Simulation summary

optB86b-vdW predicts that the (0 1 0) face of orthorhombic Ta2O5 (space group Pmmn) (film thickness 19.7 Å) has an electron affinity of 4.8 eV. As measured, Ta2O5 (phase not stated) has an electron affinity of 3.2 eV. HSE06@PBE gives a 2D slab of monoclinic SnGeSe2 (space group P2_1/m) (2 layers thick) a calculated smallest direct gap of 1.341 eV. MACE-MPA-0 (machine-learned potential) predicts that monoclinic Mg4ZnHg3Se2Te6 (space group Cm) has a shear modulus (Hill average) of 14.18 GPa, a Young's modulus (Hill average) of 37.65 GPa, a highest zone-centre vibration of the computed cell of 245.5 cm⁻¹, an energy of mixing from Mg2Hg2SeTe3 and Mg2Zn2SeTe3 in the Pmm2 structure of 1.805 meV/atom, a Poisson's ratio (Hill average) of 0.327 and a longitudinal speed of sound in a polycrystal of 3.235 km/s. MACE-MPA-0+D3(BJ) (machine-learned potential) gives HfSnS2Se2 (space group Pm) a formation energy of -1.0 eV/atom. DFT-r2SCAN predicts that a neutral Ga-on-Sb antisite (Ga_Sb) (site 6 of 6) in trigonal GaAlSb2 (space group P3m1) (vs. pure elements, 36 atoms/cell) (remark: doubtful: it includes the strain energy of another functional's geometry) has a formation energy of 1.3 eV. DFT-PBE gives a substitutional Nb impurity at the Ti site (Nb_Ti) in orthorhombic TiVO4 (space group Cmmm) (on 1 of 4 sublattice sites) a density of states within about 0.4 eV of the Fermi level of 0.445 states/eV per atom, a spin polarisation near the Fermi level of 94.08 %, a net spin moment of the cell of 4.999 μB and a largest spin moment on one atom of 1.163 μB. DFT-r2SCAN predicts that the (1 0 0) face of gamma''-Ni3Nb (space group I4/mmm) (film thickness 7.3 Å) has a calculated band gap of 0.0 eV. DFT-r2SCAN gives monoclinic SnSi2O6 (space group C2) (remark: doubtful) a hole mass (harmonic mean over directions) of 3.051 m_e. DFT-PBE predicts that a (110) film of GaP (about 10 Å thick) has a calculated band gap of 1.0 eV. DFT-PBE gives Mg substituting for In (next to 3 As and 1 Sb) in In2AlAsSb2 (space group P3m1) (25% Mg) a calculated gap between filled and empty levels of 0.000 eV. DFT-PBE predicts that hexagonal Na8MgIn3Pb4 (space group P-6m2) has a formation energy of -0.1 eV/atom. DFT-PBE gives a (11-20)-oriented slab of GeTe (roughly 13 Å in thickness, outermost Ge sites occupied by Cd) a mean distance to the nearest neighbour of 2.801 Å, a height between the outermost atoms of 11.39 Å and a distance from a replaced site to the nearest atom of the rest of the film of 2.795 Å. EAM (force field) predicts that L10 CoPt (space group P4/mmm) has a volume of 13 Å³/atom. When it is measured, the volume is 13.34 Å³/atom (diffraction). PBE+D3(BJ) gives a 2D slab of monoclinic ScBiSb2Te6 (space group Pm) (1-layer slab) a mean distance to the nearest neighbour of 2.955 Å, a height between the outermost atoms of 7.392 Å, a lattice constant a of 4.218 Å and a lattice constant b of 7.370 Å. DFT-PBE predicts that AlIn3As4 (space group P-43m) has a bulk modulus of 46 GPa. AM05 predicts that a substitutional O impurity at the F site (O_F) in cubic Cs2PtF6 (space group Fm-3m) (16.7% O doping) has a calculated widest gap near the Fermi level of 1.456 eV and a calculated gap between filled and empty levels of 0.000 eV. DFT-PBE gives a neutral O vacancy defect (v_O) (next to 1 Cu and 1 La) in tetragonal SrLaCuO4 (space group I4mm) (simulation box of 35 atoms) a density of states within about 0.4 eV of the Fermi level of 0.260 states/eV per atom. DFT-PBE predicts that a neutral Hf vacancy (site 1 of 3) in Hf3ZrNb2N6 (space group P3m1) (36-atom cell) has a density of states within about 0.4 eV of the Fermi level of 0.314 states/eV per atom. SCAN gives the (1 1 0) face of tetragonal Sc2GaAlN4 (space group P4/mmm) (film thickness 6.5 Å) an ionization energy of 3.9 eV. DFT-PBEsol gives the (0 1 0) face of monoclinic InAlGa2S6 (space group Cm) (film thickness 5.5 Å) a surface energy of 0.4 J/m2. DFT-PBE predicts that trigonal NbW2MoS8 (space group P3m1) (remark: doubtful) has a density of states within about 0.4 eV of the Fermi level of 0.184 states/eV per atom. HSEsol gives a sheet of 1T-SnSe2 (space group P-3m1) (5 layers) an electron affinity of 5.3 eV. Measurements on SnSe2 (P-3m1) find an electron affinity of 5.18 eV (n-type). DFT-PBE gives the (0 0 1) face of monoclinic ZrTiO4 (space group P2_1) (film thickness 15.4 Å) an ionization energy of 4.2 eV. DFT-r2SCAN predicts that wurtzite CdSe (space group P6_3mc) has a lattice constant a of 4.344 Å and a lattice constant c of 7.085 Å. Experiment gives it a = 4.298, c = 7.002 Å (wurtzite, 298 K, X-ray diffraction).